DFT results

* Al2Ga3PAs4 [R3m], uniaxial [11-20] strain of -2.4%: PBEsol energy relative to the unstrained cell 4.750 meV/atom, uniaxial stress, positive in tension -2.889 GPa
* CaO2 [C2/c], uniaxial [010] strain of +1%: PBEsol energy relative to the unstrained cell 0.490 meV/atom, uniaxial stress, positive in tension 1.296 GPa
* RbCsHOCl [P1]: GW (G0W0 from HSE06) computed band gap 6.03 eV
* Au2ScYGe2 [P3m1], +1.6% (0001) biaxial strain: MS-B86bl energy relative to the unstrained cell 7.725 meV/atom, mean in-plane stress, positive in tension 4.093 GPa
* Sc2InGaN4 [Cmmm], +2.4% biaxial strain in the (100) plane: r2SCAN energy relative to the unstrained cell 17.26 meV/atom, mean in-plane stress, positive in tension 10.07 GPa
* stannite BeCu2SnSe4 [I-42m]: PBEsol (remark: without LO-TO splitting) highest zone-center phonon frequency 510 cm-1
* WRh6Sn [P4/mmm]: PET-OMat-S (machine-learned potential) bulk modulus 220 GPa
* GaIn4AsSb4 [R3m]: PBEsol volume 32.1 Å³/atom
* SrH2CaO2BrCl [Cm]: GW (G0W0 from PBEsol) computed band gap 6.95 eV
* CaSrNBr [R3m]: BLYP+D3(BJ) formation energy -2.10 eV/atom
* Al2Ag2SSe3 [C2], uniaxial [100] strain of +2.4%: r2SCAN volume 23.8 Å³/atom
* CoFe2 [Cmmm]: HSE06 density of states within about 0.2 eV of the Fermi level 0.275 states/eV per atom, spin polarisation near the Fermi level -30.60 %, largest spin moment on one atom 3.216 μB
* La2CuSiAl6 [P4mm]: r2SCAN (remark: doubtful) density of states within about 0.2 eV of the Fermi level 0.483 states/eV per atom
* cubic ZrMnF6 [Fm-3m], +1% (001) biaxial strain: r2SCAN net magnetic moment 0.62 μB/atom
* CuTi2Ge [P4/mmm]: HSEsol (remark: without LO-TO splitting) highest zone-center phonon frequency 346 cm-1
* Al2In3N4As [R3m], biaxially strained by -3% in the (10-10) plane, cell otherwise fixed: PBEsol lowest optical phonon at the zone centre (negative if imaginary) 33.95 cm⁻¹
* Ni2Ga2Al [P-3m1]: PET-OMAD-S (machine-learned potential) lowest optical phonon at the zone centre (negative if imaginary) 144.7 cm⁻¹
* Sc3Cu3SiSe8 [P-4]: PBEsol elastic constant C33 62.82 GPa, elastic constant C44 3.24 GPa, Poisson's ratio (Hill average) 0.452, longitudinal speed of sound in a polycrystal 3.547 km/s
* Ga2InB2As5 [R3m], under 1.5 GPa: PBEsol (remark: without LO-TO splitting) highest zone-center phonon frequency 638 cm-1
* TaPd5 [Cmmm], +1.6% biaxial strain in the (010) plane: MACE-MPA-0 (machine-learned potential) volume 15.8 Å³/atom
* BiLuO4 [P2/c]: MACE-MPA-0 (machine-learned potential) bulk modulus 88 GPa
* RbNa2P [Fm-3m]: vdW-DF3-opt1 computed band gap 0.94 eV
* La2AgCu [P4/mmm]: GAM computed band gap 0.00 eV
* rutile GeO2, +1.5% [001]/[110] shear strain: r2SCAN lowest optical phonon at the zone centre (negative if imaginary) 167.0 cm⁻¹, mean electronic relative permittivity 4.009, long-wavelength refractive index (mean over directions) 2.002; vs experiment: unstrained GeO2 (P42/mnm): electronic permittivity 4.4 (along c); unstrained GeO2 (tetragonal, rutile, P42/mnm): refractive index 2.05